DFT results

At the DFT (PBEsol) level, NbMoN2 (space group Imm2) (+3% biaxial strain in the (001) plane, other dimensions held) shows a density of states within about 0.2 eV of the Fermi level of 0.382 states/eV per atom, an energy relative to the unstrained cell of 47.66 meV/atom and a mean in-plane stress, positive in tension of 23.37 GPa.
According to MACE-MPA-0 (machine-learned potential), tetragonal SnSi5 (space group I-4m2) (under uniaxial strain of -3.6% in the [100] direction) has a volume of 22.3 Å³ per atom.
At the GFN1-xTB (tight binding) level, trigonal Nb2Mo2S3Se5 (space group P3m1) shows a volume of 17.9 Å³ per atom.
According to DFT (PBEsol), IrCo2Al (space group Immm) (-0.5% uniaxial strain along [100]) has a volume of 12.1 Å³ per atom.
According to DFT (PBE), orthorhombic Hg2ZnTe3 (space group Imm2) has a volume of 34.2 Å³ per atom.
At the DFT (PBE) level, tetragonal CaTiO3 (space group P4mm) shows a mean electronic relative permittivity of 5.531, a long-wavelength refractive index (mean over directions) of 2.352 and a birefringence (extraordinary less ordinary index) of -0.110. When CaTiO3 (Pnma) is measured, the electronic permittivity is 6 (square of refractive index). When CaTiO3 (perovskite, Pnma) is measured, the refractive index is 2.34 (natural mineral). When CaTiO3 (perovskite, orthorhombic, Pnma) is measured, the size of the birefringence is 0.002 (single crystal, at 589 nm).
According to MACE-MPA-0 (machine-learned potential), Ca3NP (space group Pm-3m) has a longitudinal speed of sound in a polycrystal of 7.191 km/s, a transverse speed of sound in a polycrystal of 4.316 km/s and an elastic Debye temperature of 512.6 K.
According to DFT (PBE), orthorhombic Na2Bi2O3Se (space group Imm2) has a mean electron mass of 0.62 electron masses.
At the SCAN level, rock-salt HfN (space group Fm-3m) shows a volume of 11.4 Å³ per atom. When it is measured, the volume is 11.53 Å³/atom (diffraction).
At the r2SCAN meta-GGA level, cubic Sr2HfSiO6 (space group Fm-3m) shows a static permittivity of 21.1.
At the DFT (PBEsol) level, tetragonal MgZn5P (space group P4/mmm) (with the lattice vectors of MgPd5P) shows a mean distance to the nearest neighbour of 2.547 Å and a mean distance from the Zn site to its first shell of neighbours of 2.624 Å.
According to r2SCAN meta-GGA, tetragonal CdSnAs2 (space group P-4m2) has a shear modulus (Hill average) of 24.68 GPa, a Young's modulus (Hill average) of 64.51 GPa, an energy relative to the I-42d structure of 25.61 meV/atom, a Poisson's ratio (Hill average) of 0.307, a longitudinal speed of sound in a polycrystal of 3.986 km/s and a transverse speed of sound in a polycrystal of 2.104 km/s. As measured, CdSnAs2 (I-42d) has a Young's modulus of 75 GPa and a transverse speed of sound of 2.06 km/s.
According to GW (G0W0@PBE), zinc-blende GaP (space group F-43m) has a theoretical smallest direct gap of 2.443 eV. In experiments on it, the smallest direct gap is 2.78 eV (E0 end point of the alloy series).
According to DFT-LDA, Ca2SeTe (space group P-6m2) has an energy of formation of -1.90 eV per atom.
According to r²SCAN+rVV10, tetragonal HfSn3Se8 (space group P-4m2) (remark: doubtful: the average over energy may be far from the value at the Fermi level itself, and can even change the other way) has a density of states within about 0.4 eV of the Fermi level of 0.197 states/eV per atom.
According to PW91, hexagonal MgCuO2 (space group P-6m2) has a net moment of 0.00 μB per atom.
At the RPBE level, B1 ZnO (under biaxial strain of -0.8% in the (001) plane) shows a mean electron mass of 0.20 electron masses. As measured, unstrained ZnO (P63mc) has an electron mass of 0.3 m_e.
At the DFT-LDA level, RuPdSi4 (space group R-3m) (remark: doubtful: it includes the strain energy of another functional's geometry) shows an energy of formation of -0.34 eV per atom.
According to SevenNet-0 (machine-learned potential), monoclinic FeNi5O6 (space group C2/m) (remark: not the ground state) has a bulk modulus of 131 GPa.
According to DFT (PBEsol), tetragonal GeSi3 (space group P-4m2) has a volume of 20.8 Å³ per atom.
According to DFT (PBE), Al2NP (space group R3m) (+1.5% biaxial strain in the (0001) plane, other dimensions held) has a lowest optical phonon at the zone centre (negative if imaginary) of 152.6 cm⁻¹.
At the r2SCAN meta-GGA level, Fe2Co7Ni (space group P3m1) shows a density of states within about 0.2 eV of the Fermi level of 0.740 states/eV per atom, a spin polarisation near the Fermi level of -65.79 % and a largest spin moment on one atom of 2.793 μB.
According to DFT-LDA, Sc2InGaO6 (space group P-3m1) has a volume of 11.7 Å³ per atom.
According to DFT (PBEsol), tetragonal SrCaMoWO8 (space group I-4) has a theoretical band gap of 3.65 eV.
At the DFT-LDA level, a 2D form of BiSbSe3 (isotropic in-plane strain of +4.8%) (remark: doubtful) shows an electron affinity of 5.96 eV.
At the WC level, orthorhombic HfTi3N2 (space group Pmn21) (under biaxial strain of +2.4% in the (001) plane) shows a density of states within about 0.4 eV of the Fermi level of 0.551 states/eV per atom.
According to optB88-vdW, trigonal PbSiP2 (space group P3m1) has a volume of 27.0 Å³ per atom.
According to DFT (PBE), monoclinic Y2GeO5 (space group C2/c) ((001) in-plane biaxial strain of +1.6%, no out-of-plane cell relaxation) has a mean electron mass of 0.46 electron masses.
At the DFT (PBE) level, trigonal SiGe (space group P3m1) (under uniaxial strain of -1% in the [1-100] direction) (remark: without LO-TO splitting) shows a top optical phonon of 463 cm⁻¹. When Si0.5Ge0.5 (diamond-type random alloy, Fd-3m) is measured, the highest zone-centre phonon is 490 cm⁻¹ (film, 300 K, Raman scattering).
At the revTPSS level, monoclinic Pt2PdNiSi4 (space group Pm) shows a density of states within about 0.2 eV of the Fermi level of 0.275 states/eV per atom.
At the PBEsol+SOC level, rock-salt CsCl (space group Fm-3m) shows a volume of 40.8 Å³ per atom. In the lab, CsCl (Fm-3m) shows a volume of 43.24 Å³/atom (diffraction).
According to DFT (PBEsol), ReO3 (space group P6322) (+3% biaxial strain in the (0001) plane) (remark: doubtful) has an energy relative to the unstrained cell of 19.11 meV/atom.